First-principles data

| formula | symmetry | system | measured | method | calculated direct band gap [eV] |
|---|---|---|---|---|---|
| t-selenium | - | (0001) biaxial strain, ε = -1% | unstrained Se (P3221): smallest direct gap 1.95 eV (at an unstated temperature) | LDA+SOC | 0.679 |
| monoclinic K₄Na₄SiGe₃As₈ | C2 | (001) biaxial strain, ε = -2.4% | - | PBE0@PBE | 2.132 |
| rhombohedral YVN₂Br₂ | R3m | - | - | revPBE | 1.229 |
| orthorhombic GaB₂N₂P | Amm2 | - | - | HSE03 | 1.516 |